Q: What does r2SCAN give for Ti8Ru13Ge7 [Cm]?
A: The ρ is 9.41 g/cc, the energy relative to the most stable decomposition products is 45 meV/atom, the atomization energy per atom is 5.95 eV atom⁻¹ and the DOS at E_F is 0.19 per eV per atom.

Task: estimate the r2SCAN result for Be4BCl3F8 [Amm2].
Answer: formation energy from the elements -2.9 eV atom⁻¹

Task: estimate the r2SCAN result for CaAgSnSbO6 [R-3].
Answer: ρ 5.92 g/cc, energy relative to the most stable decomposition products 87 meV/atom and atomization energy per atom 4.58 eV atom⁻¹

Q: What does r2SCAN give for Ti4AlGeSi6(001) [P-1]?
A: The r2SCAN-calculated energy of nondissociative adsorption of N2 is -0.69 eV.

Task: estimate the r2SCAN result for MgTi2N3(11-20) [P6_3/mcm].
Answer: r²SCAN adsorption energy of H -0.53 eV

Task: estimate the r2SCAN+rVV10 result for CsBaTaO4 [P4/nmm].
Answer: compression modulus 83 GPa

Task: estimate the r2SCAN result for NiCu2In5Sn(0001) [P3m1] (slab: large).
Answer: r²SCAN adsorption energy of H 0.04 eV, ΔE_ads(CO) at the r²SCAN level -0.56 eV and ΔE(H*) − ΔE(CO*) computed with r2SCAN 0.59 eV

Task: estimate the r2SCAN result for SrNiO2 [Pnma].
Answer: mean atomic volume 15 Å³ per atom
In the lab, SrNiO2 (Cmcm) shows a volume of 14.34 Å³/atom (diffraction).

Q: What does r2SCAN give for CoNi3 [I4/mmm]?
A: The modulus of elasticity in shear is 99 GPa and the Young modulus is 258 GPa.

Task: estimate the r2SCAN+U+rVV10 result for CaNi2O5 [P-1].
Answer: modulus of elasticity in shear 57 GPa and Young modulus 150 GPa

Task: estimate the HSE06 result for Ag3Al2Si3BO12 [P2_1].
Answer: calculated band gap 4.1 eV

Task: estimate the r2SCAN result for Sr2MnCu2N [Cmmm].
Answer: compression modulus 56 GPa